Computed values

Experimentally, Lu2Si2O7 (C2/m) at ambient pressure has an optical gap of 7.15 eV (10 K, exciton peak in synchrotron VUV luminescence excitation). Lu2Si2O7 [C2/m] (at 3 GPa) was studied in HSE, where its calculated band gap equals 6.58 eV.

NiAs-type ZrTe was studied in LDA (remark: doubtful), where its average v_F equals 3.104 10⁵ m/s.

TaNi6Cd [P4/mmm] (-1% biaxial strain in the (001) plane) was studied in BEEF-vdW, where its power reflection coefficient at 589 nm equals 62.22 %, its refractive index at 589 nm equals 3.034, its extinction coefficient κ (λ = 589 nm) equals 3.981, its refractive index at 193 nm equals 1.262 and its extinction coefficient κ (λ = 193 nm) equals 1.877.

CoPtSi2 [Pmc2_1, No. 26] was studied in HISS, where its softest optical mode frequency at q = 0 (negative if unstable) equals 98.76 1/cm.

Within GFN1-xTB (tight binding), B8 BeSe is found to have a V/N of 15.1 Å^3/atom.

Within GGA-PBEsol, Tl2Ga2SeTe3 [Fmm2, No. 42] is found to have a V/N of 28.4 Å^3/atom.

CoRuNi2Cu8 [I4/mmm] was studied in HLE17, where its electronic density of states near the Fermi level (within about 0.4 eV) equals 0.552 states/eV per atom, its spin polarization ratio near the Fermi energy equals -26.80 % and its maximum local spin moment equals 1.896 μ_B.

Within SevenNet-0 (machine-learned potential), Cs2KInCl4 [Cm, No. 8] is found to have a softest optical mode frequency at q = 0 (negative if unstable) of 23.38 1/cm.

Within r²SCAN+SOC, Hf6Al2PN [C2/m, No. 12] is found to have an electronic density of states near the Fermi level (within about 0.2 eV) of 0.479 states/eV per atom.

Experimentally, unstrained Ni3Fe (phase not stated) has an ordered moment of 2.97 μB (for Fe, ordered alloy, order about 0.9 assumed, neutron diffraction). Within OFR2, Ni3Fe [I4/mmm, No. 139] (fixed Ni3Sn cell) is found to have an electronic density of states near the Fermi level (within about 0.2 eV) of 1.074 states/eV per atom, an average v_F of 2.375 10⁵ m/s, a spin polarization ratio near the Fermi energy of -68.04 % and a maximum local spin moment of 3.058 μ_B.

Mg3ZnSe2Te2 [Pmm2] was studied in r²SCAN+SOC, where its ΔH_f equals -1.09 eV per atom.

Within r²SCAN, Al2B6N5P3 [P3m1, No. 156] (under uniaxial strain of -1% in the [1-100] direction) is found to have a mean lateral strain ε_lat of 0.202 %.

Cd2Zn3Se5 [I-4m2] (+2.4% biaxial strain in the (001) plane) was studied in Stillinger-Weber (force field), where its strain energy E_s equals 8.998 meV per atom and its mean in-plane normal stress in the tension-positive convention equals 2.376 GPa.

Within HSE, Li3Sn [Fm-3m, No. 225] is found to have a ΔH_f of -0.40 eV per atom.

Bi2Sb4O8BrCl [I4/mmm] was studied in rSCAN, where its average electron effective mass equals 0.30 m0.

Within BLYP, MoFeGa [I4mm] (remark: doubtful) is found to have a ΔH_f of 0.10 eV per atom.

HfSe2I2 [P-1, No. 2] was studied in LDA (remark: doubtful: it includes the strain energy of another functional's geometry), where its ΔH_f equals -1.06 eV per atom.

Within GGA-PBEsol, Sc4Au3Cu [P4/mmm] is found to have a V/N of 18.4 Å^3/atom.

Within GGA-PBEsol, Ag12Ga3Sn [P4/mmm] is found to have a ΔH_f of -0.03 eV per atom.

Within PET-OMAD-S (machine-learned potential), HfZr2Mg3 [I4/mmm, No. 139] is found to have a bulk modulus K of 71 GPa.

Sc5Sb3S [P6_3/mcm, No. 193] was studied in PET-OMAD-S (machine-learned potential), where its bulk modulus K equals 80 GPa.

As measured, TiAu (Pm-3m) at ambient pressure has a volume of 17.23 Å³/atom (diffraction). B19 TiAu [Pmma] (at 5 GPa) was studied in MACE-MPA-0 (machine-learned potential), where its V/N equals 16.4 Å^3/atom.

Measurements on NaHg (Cmcm) at ambient pressure find a volume of 25.26 Å³/atom (diffraction). Within PET-OMat-S (machine-learned potential), NaHg [Pmma, No. 51] (pressure: 4 GPa, input cell: Cmcm) is found to have a V/N of 22.3 Å^3/atom.

Within HSE, LaAgSeSO8 [P3m1, No. 156] (biaxial ε_∥ = +1.2%, (0001) plane) is found to have a calculated minimum direct energy gap of 4.940 eV, a strain energy E_s of 0.962 meV per atom and a mean in-plane normal stress in the tension-positive convention of 1.029 GPa.